When WCaBa₂O₆ (I4/m) is calculated with RS-DDH, the calculated bandgap energy is 4.82 eV. Experimentally, it has an optical gap of 3.6 eV (at room temperature, from the onset of optical absorption).
We ran TASK on Al₂SiS (I-42d) and found that its electron band mass is 0.33 m_e.
We ran r²SCAN+D3(BJ)-ATM on Zr₃Zn₂O₈ (C2/m) (remark: doubtful: it includes the strain energy of another functional's geometry) and found that its ΔE_f is -2.91 eV/atom.
When Ga₃InPSb₃ (Cm) is calculated with OFR2, the cell volume per atom is 22.3 A^3/atom.
When orthorhombic SiS₂ (Ibam) is calculated with DD-RSH-CAM, the calculated bandgap energy is 5.02 eV.
When FeCoAl2 (Fm-3m) (at 10 GPa) is calculated with EAM (force field), the lowest optical phonon frequency at Γ (imaginary shown as negative) is 218.1 cm^-1.
When Al₃Ag₂La (P6/mmm) is calculated with DFT (PBEsol), the bulk modulus K is 93 GPa.
When GaIn₃SeS₃ (Pm) is calculated with WC, the electron band mass is 0.47 m_e.
We ran HISS on Al₃Ga₂Zr (P-4m2) and found that its lowest optical phonon frequency at Γ (imaginary shown as negative) is 90.30 cm^-1.
We ran r2SCAN meta-GGA on Co₂WGeSi₂ (P4mm) and found that its lowest optical phonon frequency at Γ (imaginary shown as negative) is 83.48 cm^-1.
We ran r2SCAN meta-GGA on PdZr₂Sb₃ (P-4m2) (remark: without LO-TO splitting) and found that its top zone-centre optical mode is 192 cm^-1.
When Bi₂Zn₃Sr₃Na₃As (Imm2) is calculated with optPBE-vdW (remark: doubtful: the gap is so narrow that the bands may be inverted), the m_h* (harmonic average over directions) is 0.354 m_e.
We ran r2SCAN meta-GGA on Nb₂HfCN₂ (Immm) and found that its electronic DOS in a window of about ±0.2 eV centered on the Fermi energy is 0.364 states/eV per atom, its direction-averaged Drude plasma frequency is 6.223 eV and its direction-averaged ρλ is 9.367 10⁻¹⁶ Ω m².
We ran DFT (PBEsol) on Al2S2Se (I41md) and found that its ΔE_f is -0.98 eV/atom.
We ran r2SCAN meta-GGA on BaMg2AsBi (P3m1) and found that its cell volume per atom is 30.5 A^3/atom.
We ran AM05 on Ga₄As₂BiP (I-4) (+1.6% biaxial strain in (110), no Poisson relaxation) and found that its strain-induced change in total energy is 5.549 meV atom⁻¹ and its average in-plane stress (σ_xx + σ_yy)/2 (tensile > 0) is 2.173 GPa.
We ran DFT (PBEsol) on AgAlTe2 (I-42d) (remark: doubtful) and found that its static ε_r is 10.9.
We ran r²SCAN+rVV10 on PdTeO3 (P21/m) and found that its cell volume per atom is 15.1 A^3/atom.
We ran DFT (PBEsol) on WSi₅C₆ (P3m1) (remark: without LO-TO splitting) and found that its top zone-centre optical mode is 884 cm^-1.
When PbAg₂SrCl₆ (R-3) (-1.5% [1-100] uniaxial strain) is calculated with HSE06 hybrid DFT (remark: doubtful: the k-points may have missed a band edge, or a crossing of bands), the calculated bandgap energy is 4.63 eV.
When ScCaSe₂ (P4/mmm) is calculated with SCAN+rVV10, the ΔE_f is -1.97 eV/atom.
When Mo₃N₂ (R-3c) is calculated with GAM, the electronic DOS in a window of about ±0.2 eV centered on the Fermi energy is 0.599 states/eV per atom.
We ran HSE06 hybrid DFT on NaAg₂AsSe₄ (I-4) and found that its calculated minimum vertical band gap is 1.358 eV.
When Sn₃GeS₂Se₆ (P3m1) (-2.4% [1-100] uniaxial strain) is calculated with SevenNet-0+D3(BJ) (machine-learned potential), the cell volume per atom is 24.0 A^3/atom.